Simulation summary

Crystal & Symmetry & Case & Method & Remark & Result & measured \\
\hline
L12 PtFe3 & Pm-3m & - & r²SCAN & - & density of states within about 0.2 eV of the Fermi energy 0.959 states/eV per atom; avg. Fermi velocity v_F 3.065 10⁵ m/s; spin polarization near the Fermi level -79.45 %; largest on-site spin moment 3.051 μB & ordered moment 2.7 μB (for Fe) \\
ordered CoSi0.25Ge0.75 & #6 & using the Pt4SiGe3 cell parameters & GGA-PBEsol & - & density of states within about 0.2 eV of the Fermi energy 0.856 states/eV per atom & - \\
WGeSi & #123 & - & GGA-PBE & - & density of states within about 0.2 eV of the Fermi energy 0.174 states/eV per atom & - \\
Hf2TiSe6 & #148 & +2.4% uniaxial deformation along [11-20] & vdW-DF & doubtful & density of states within about 0.2 eV of the Fermi energy 0.089 states/eV per atom & - \\
Fe2CoNi & #123 & (001)-plane biaxial strain: -0.5% & DFT-LDA & - & density of states within about 0.2 eV of the Fermi energy 1.363 states/eV per atom; spin polarization near the Fermi level -77.01 %; largest on-site spin moment 2.646 μB & - \\
HfPtS2Te2 & - & sheet & DFT-LDA & - & density of states within about 0.2 eV of the Fermi energy 0.384 states/eV per atom & - \\
cubic perovskite PbMoO3 & Pm-3m & at 2 GPa & GGA-PBE & - & density of states within about 0.2 eV of the Fermi energy 0.422 states/eV per atom & - \\
Ag3Zn & Pm-3m & - & GGA-PBE & - & density of states within about 0.2 eV of the Fermi energy 0.276 states/eV per atom; avg. Fermi velocity v_F 12.38 10⁵ m/s & - \\
A15 Cr3Si & - & - & GGA-PBE & - & density of states within about 0.2 eV of the Fermi energy 0.685 states/eV per atom & - \\
Co3Ag3Sn2 & Pmm2 & - & r²SCAN & - & density of states within about 0.2 eV of the Fermi energy 0.501 states/eV per atom; spin polarization near the Fermi level -44.21 %; largest on-site spin moment 1.809 μB & - \\
TiRe7 & #10 & - & LAK & - & density of states within about 0.2 eV of the Fermi energy 0.752 states/eV per atom & - \\
ordered NbS1.5Se0.5 & #6 & - & PBE+D3(BJ) & - & density of states within about 0.2 eV of the Fermi energy 0.829 states/eV per atom & - \\
Cu3Sn & #187 & using the Au3Sn cell parameters & r²SCAN & - & density of states within about 0.2 eV of the Fermi energy 0.348 states/eV per atom; avg. Fermi velocity v_F 10.19 10⁵ m/s & - \\
antiperovskite Mn3ZnC & Pm-3m & - & PW91 & - & density of states within about 0.2 eV of the Fermi energy 0.649 states/eV per atom; spin polarization near the Fermi level -34.31 %; largest on-site spin moment 2.215 μB & ordered moment 1.6 μB (cubic, for Mn, ferromagnetic cubic phase, between 233 K and 380 K) \\
ordered In0.5Ga0.5P0.5Sb0.5 & #6 & (001)-plane biaxial strain: -0.75% & GGA-PBE & - & density of states within about 0.2 eV of the Fermi energy 0.068 states/eV per atom; energy difference ΔE with respect to the unstrained lattice 1.047 meV per atom; mean in-plane stress σ_∥ (positive = tensile) -0.761 GPa & - \\
RuFe & #65 & - & vdW-DF2 & - & density of states within about 0.2 eV of the Fermi energy 1.273 states/eV per atom; avg. Fermi velocity v_F 3.959 10⁵ m/s; spin polarization near the Fermi level 0.62 %; largest on-site spin moment 2.518 μB & - \\